Computed values

Task: estimate the DFT-r2SCAN result for ordered SrZr0.5Ti0.5B2O6 in R-3, no. 148.
Answer: volume per atom 12 Å3/atom

Task: estimate the DFT-r2SCAN result for BiMg2GaO6(10-14) surface in R3, no. 146 (remark: may be polar).
Answer: surface formation energy 1.4 J/m2

Q: What does HSE06+D3 give for BiScTe3 in Pnma, no. 62?
A: The computed bandgap energy is 1.1 eV.

Q: What does r2SCAN+rVV10 give for SiPF7(100) surface in P1, no. 1?
A: The surface formation energy is 0.1 J/m2.

Task: estimate the QSGW with the vertex result for InGeSe in P-3m1, no. 164.
Answer: vertex-corrected QSGW band gap 1.27 eV and vertex-corrected QSGW direct band gap 1.27 eV

Q: What does DFT-r2SCAN give for PrFeO4 in P2/c, no. 13 (remark: 4f moments left out)?
A: The magnetization M is 0.0 μB per atom.

Q: What does DFT-HSE06 give for GeSi8As7 in P2/m, no. 10 (temperature: 300)?
A: The lattice thermal conductivity along the most conductive direction at 300 K from the Boltzmann transport equation with HSE06 is 51.16 W/(m·K), the isotopically pure mean κL at 300 K (HSE06, BTE) is 24.65 W/(m·K), the Γ_4ph/Γ_total of heat-carrying modes (300 K, BTE, HSE06) is 6.4 %, the phonon mean free path at 50% cumulative lattice thermal conductivity at 300 K (BTE, HSE06) is 230.2 nm, the BTE-calculated a-axis lattice thermal conductivity κL at T = 300 K at the HSE06 level is 18.09 W/(m·K) and the HSE06-BTE κl ∥ b at 300 K is 51.16 W/(m·K).

Task: estimate the DFT-r2SCAN result for CrB-type YGe in Cmcm, no. 63.
Answer: theoretical density 5.90 g cm⁻³, energy above the lowest-energy combination of other phases -37 meV per atom, cohesive energy Ec 4.98 eV atom⁻¹ and total DOS at the Fermi energy 0.44 per eV per atom

Q: What does r2SCAN+rVV10 give for Lu3HfTe4 in Pm-3m, no. 221?
A: The modulus of elasticity in shear is 25 GPa and the Young's modulus E is 68 GPa.

Task: estimate the DFT-HSE06 result for GaAlTe5 in I-4, no. 82.
Answer: computed Eg^dir 1.92 eV and computed electronic band gap Eg with SOC included 1.56 eV

Task: estimate the DFT-r2SCAN result for CuGaGeSiAsP3(02-1) surface in P1, no. 1.
Answer: surface formation energy 0.9 J/m2

Q: What does DFT-r2SCAN give for ordered Sn0.25Ge0.75O2 in Cmmm, no. 65 (temperature: 300, carriers: electrons, doping: 19)?
A: The AMSET input longitudinal modulus is 411 GPa.

Task: estimate the DFT-r2SCAN result for LiCr2Te4 in C2/m.
Answer: computed bandgap energy 0.0 eV

Q: What does DFT-r2SCAN give for ordered TlAgHg0.5Zn1.5As2Se6 in P1, no. 1?
A: The modulus of elasticity in shear is 14 GPa and the Young's modulus E is 37 GPa.

Task: estimate the DFT-r2SCAN result for RbSnBi in I-42d, no. 122.
Answer: magnetization M 0.0 μB per atom

Q: What does DFT-r2SCAN give for LiSc2Ag in F-43m, no. 216?
A: The theoretical density is 4.46 g cm⁻³, the energy above the lowest-energy combination of other phases is 226 meV per atom, the cohesive energy Ec is 3.05 eV atom⁻¹ and the total DOS at the Fermi energy is 0.17 per eV per atom.

Q: What does r2SCAN+rVV10 give for La5Sb38As5 in P4/mmm, no. 123 (spin polarisation off)?
A: The formation energy per atom is -0.3 eV atom⁻¹.

Task: estimate the DFT-r2SCAN result for the (10-17) surface of La3Cu3BiSb3 in R3m.
Answer: surface formation energy 0.5 J/m2

Q: What does DFT-PBEsol give for orthorhombic iridium monosilicide?
A: The formation energy per atom is -0.7 eV atom⁻¹.
In experiments on it, the formation enthalpy is -128.8 kJ/mol, or -0.6675 eV/atom (powder, high-temperature direct synthesis calorimetry).

Q: What does DFT-r2SCAN give for zinc hexafluorosilicate in R-3, no. 148?
A: The r2SCAN high-frequency relative permittivity is 2.09.

Task: estimate the DFT-r2SCAN result for TaGeAs in Pnma, no. 62.
Answer: modulus of elasticity in shear 103 GPa and Young's modulus E 252 GPa

Q: What does DFT-r2SCAN give for 3C-germanium carbide?
A: The magnetization M is 0.0 μB per atom.

Q: What does r2SCAN+rVV10 give for ThBi2 in P4/nmm, no. 129?
A: The volume per atom is 32 Å3/atom.
Experiment gives it a volume of 31.27 Å³/atom (diffraction).

Q: What does r2SCAN+rVV10 give for InSb4Te7 in P-3m1, no. 164?
A: The energy width of the hyperbolic regime is 0.00 eV, the CIE 1976 a,b chroma is 4, the L* value is 86, the CIELAB a* is -1, the b* color value (+ yellow, − blue) is -4 and the smallest principal plasma frequency ħω_p is 0.89 eV.

Q: What does r2SCAN+rVV10 give for LiZr3Co3SnBi2 in P3m1?
A: The formation energy per atom is -0.4 eV atom⁻¹.

Q: What does DFT-r2SCAN give for ordered Hf0.5Zr0.5O2 in Cmmm, no. 65?
A: The bulk modulus K is 220 GPa.

Q: What does r2SCAN+rVV10 give for InAl4Bi2Sb3(001) surface in I-4m2, no. 119?
A: The ionization potential (IP) is 4.6 eV.

Task: estimate the Boltzmann equation in PET-MAD, on a structure that the potential relaxed and DFT didn't result for ZrW2N4 in P212121, no. 19 (temperature: 300).
Answer: κC/(κP + κC) at 300 K (phonon BTE, ML potential) 0.44 %, 4ph share of the total scattering rate of heat-carrying phonons at 300 K (phonon BTE with an ML potential) 2.1 %, phonon mean free path at 50% cumulative lattice thermal conductivity at 300 K (BTE, machine-learning potential) 119.2 nm, a-axis lattice thermal conductivity at 300 K (BTE, machine-learned potential) 52.11 W/(m·K), phononic thermal conductivity κph parallel to the crystallographic b axis at 300 K from the BTE with a machine learning potential (MLP) 49.49 W/(m·K) and c-axis lattice thermal conductivity at 300 K from the Boltzmann transport equation with a machine-learned potential 24.96 W/(m·K)

Q: What does DFT-HSE06 give for HgGe2(BO3)2 in P21/c, no. 14?
A: The magnetization M is 0.0 μB per atom.

Task: estimate the r2SCAN+rVV10 result for orthorhombic zinc monoarsenide.
Answer: modulus of elasticity in shear 45 GPa and Young's modulus E 113 GPa

Q: What does DFT-r2SCAN give for Rb2CuTaTe4 in Fddd?
A: The volume per atom is 38 Å3/atom.

Task: estimate the r2SCAN+rVV10 result for Ba3Bi2 in Pnma.
Answer: formation energy per atom -1.2 eV atom⁻¹